When ordered HgGe0.5Si0.5As2 (I-4, No. 82) is calculated with HSEsol, the net magnetization is 0.00 Bohr magnetons per atom.

We ran r2SCAN+rVV10 on Cu2MgSiSe2S2 (C2, No. 5) and found that its calculated Eg (direct) is 1.70 eV.

We ran r2SCAN+rVV10 on Ge2Sb2Se5 (P-3m1) and found that its bulk modulus B0 is 41 GPa.

We ran G0W0 with spin-orbit coupling on yttrium gallium oxide (Y3GaO6) (Cmc21, No. 36) and found that its calculated band gap Eg is 6.03 eV. Measurements on it find a band gap of 5.49 eV (powder, UV-visible absorption).